Computed values

B2 PdAl [#221]
functional: PBE
remark: without LO-TO splitting
highest phonon wavenumber at q = 0 (without LO–TO splitting): 224 cm-1

Ag2 Li4 Sn1 Zn1 [#160]
functional: MACE-MPA-0 (machine-learned potential)
remark: without LO-TO splitting
highest phonon wavenumber at q = 0 (without LO–TO splitting): 342 cm-1

F1 N1 Ti1 [#216], same cell size and shape as HfNF
functional: PBE
remark: without LO-TO splitting
highest phonon wavenumber at q = 0 (without LO–TO splitting): 405 cm-1

Mo1 Rh1 [#166], biaxially strained by +1% in the (0001) plane
functional: PET-OMAD-S (machine-learned potential)
remark: without LO-TO splitting
highest phonon wavenumber at q = 0 (without LO–TO splitting): 183 cm-1

ZrSe2, sheet
functional: CHGNet 0.3.0 (machine-learned potential)
remark: without LO-TO splitting
highest phonon wavenumber at q = 0 (without LO–TO splitting): 180 cm-1

Ca2SrTi3O9 [Amm2]
functional: SevenNet-0 (machine-learned potential)
remark: without LO-TO splitting
highest phonon wavenumber at q = 0 (without LO–TO splitting): 795 cm-1

Bi2 Se2 Te1, isolated sheet
functional: PBE
remark: without LO-TO splitting
highest phonon wavenumber at q = 0 (without LO–TO splitting): 165 cm-1

NiAs-type MnSe, -0.5% [1$\bar{1}$00] uniaxial strain
functional: PET-OMat-S (machine-learned potential)
remark: without LO-TO splitting
highest phonon wavenumber at q = 0 (without LO–TO splitting): 184 cm-1

Ge3 S2 Se1 [#164]
functional: PBE
remark: without LO-TO splitting
highest phonon wavenumber at q = 0 (without LO–TO splitting): 242 cm-1

ordered Hg$_{0.5}$Zn$_{0.5}$S$_{0.75}$Se$_{0.25}$ [#156], same cell size and shape as Cd$_2$Zn$_2$S$_3$Se
functional: SevenNet-0 (machine-learned potential)
remark: without LO-TO splitting
highest phonon wavenumber at q = 0 (without LO–TO splitting): 302 cm-1

CaLaSn6 [P4/mmm]
functional: PET-OMAD-S (machine-learned potential)
remark: without LO-TO splitting
highest phonon wavenumber at q = 0 (without LO–TO splitting): 169 cm-1

As1 Li1 Pd2 [#225]
functional: PET-OMAD-S (machine-learned potential)
remark: without LO-TO splitting
highest phonon wavenumber at q = 0 (without LO–TO splitting): 376 cm-1

S1 Ti1 [#187]
functional: PET-OMAD-S (machine-learned potential)
remark: without LO-TO splitting
highest phonon wavenumber at q = 0 (without LO–TO splitting): 392 cm-1

zinc-blende InP [#216], +2% [111] uniaxial strain
functional: Vashishta (force field)
remark: without LO-TO splitting
highest phonon wavenumber at q = 0 (without LO–TO splitting): 315 cm-1
expt.: unstrained InP (zinc blende (B3), F-43m): highest zone-centre phonon = 306.9 cm⁻¹ (confocal micro-Raman)

ordered PbTi$_{0.5}$Zr$_{0.5}$O$_3$ [#123]
functional: SevenNet-l3i5 (machine-learned potential)
remark: without LO-TO splitting
highest phonon wavenumber at q = 0 (without LO–TO splitting): 764 cm-1

Co2 Fe3 Mn1 [#164]
functional: MACE-MPA-0 (machine-learned potential)
remark: without LO-TO splitting
highest phonon wavenumber at q = 0 (without LO–TO splitting): 255 cm-1

Cd2SSe [P3m1]
functional: PET-MAD-S 1.6 (machine-learned potential)
remark: without LO-TO splitting
highest phonon wavenumber at q = 0 (without LO–TO splitting): 290 cm-1

HfWVC3 [P-3m1], at 5 GPa
functional: PBE
remark: without LO-TO splitting
highest phonon wavenumber at q = 0 (without LO–TO splitting): 703 cm-1

ordered In$_{0.5}$Ga$_{0.5}$S [#187]
functional: PBE+D4
remark: without LO-TO splitting
highest phonon wavenumber at q = 0 (without LO–TO splitting): 359 cm-1

cubic BaTiO3 [Pm-3m], -1.5% biaxial strain in the (001) plane
functional: PBEsol
remark: without LO-TO splitting
highest phonon wavenumber at q = 0 (without LO–TO splitting): 487 cm-1
expt.: unstrained BaTiO3 (tetragonal perovskite, P4mm): highest zone-centre phonon = 520 cm⁻¹ (powder, 300 K, Raman spectroscopy)

1T-PtS$_2$ [#164], same cell size and shape as PtSe$_2$
functional: rev-vdW-DF2
remark: without LO-TO splitting
highest phonon wavenumber at q = 0 (without LO–TO splitting): 303 cm-1
expt.: PtS2 (P-3m1): highest zone-centre phonon = 343 cm⁻¹ (film, Raman)

rutile NbO$_2$
functional: r2SCAN
remark: without LO-TO splitting
highest phonon wavenumber at q = 0 (without LO–TO splitting): 649 cm-1

HgCd2S2Se [P3m1]
functional: PET-OMat-S (machine-learned potential)
remark: without LO-TO splitting
highest phonon wavenumber at q = 0 (without LO–TO splitting): 265 cm-1

ordered In$_{0.5}$Ga$_{0.5}$Sb [#156], uniaxially strained by +3% along [1$\bar{1}$00], zero transverse strain
functional: PET-OMAD-S (machine-learned potential)
remark: without LO-TO splitting
highest phonon wavenumber at q = 0 (without LO–TO splitting): 190 cm-1

TiO$_2$(B), under 6 GPa
functional: PET-OMat-S (machine-learned potential)
remark: without LO-TO splitting
highest phonon wavenumber at q = 0 (without LO–TO splitting): 857 cm-1
expt.: TiO2 (C2/m): highest zone-centre phonon = 857 cm⁻¹ (nanostructure, Raman spectroscopy)

Cd3Hg2S3Se2 [R3m], -1.5% biaxial strain in the (0001) plane
functional: PBE
remark: without LO-TO splitting
highest phonon wavenumber at q = 0 (without LO–TO splitting): 273 cm-1

ordered ZnS$_{0.5}$Se$_{0.5}$ [#166]
functional: vdW-DF
remark: without LO-TO splitting
highest phonon wavenumber at q = 0 (without LO–TO splitting): 225 cm-1

Ni3Os [I4/mmm]
functional: SevenNet-l3i5 (machine-learned potential)
remark: without LO-TO splitting
highest phonon wavenumber at q = 0 (without LO–TO splitting): 308 cm-1

Mo1 S1 Se1 [#186]
functional: LDA
remark: without LO-TO splitting
highest phonon wavenumber at q = 0 (without LO–TO splitting): 447 cm-1
expt.: Mo1 S1 Se1 (Janus 2H-type monolayer, P3m1): highest zone-centre phonon = 441 cm⁻¹ (monolayer, 298 K, Raman)

B5 Nb2 Ta2 W1 [#166]
functional: PET-OMat-S (machine-learned potential)
remark: without LO-TO splitting
highest phonon wavenumber at q = 0 (without LO–TO splitting): 696 cm-1

La1 N5 Y4 [#166], biaxially strained by +2% in the (0001) plane
functional: PBE
remark: without LO-TO splitting
highest phonon wavenumber at q = 0 (without LO–TO splitting): 510 cm-1

Ru1 W1 [#123]
functional: PBE
remark: without LO-TO splitting
highest phonon wavenumber at q = 0 (without LO–TO splitting): 205 cm-1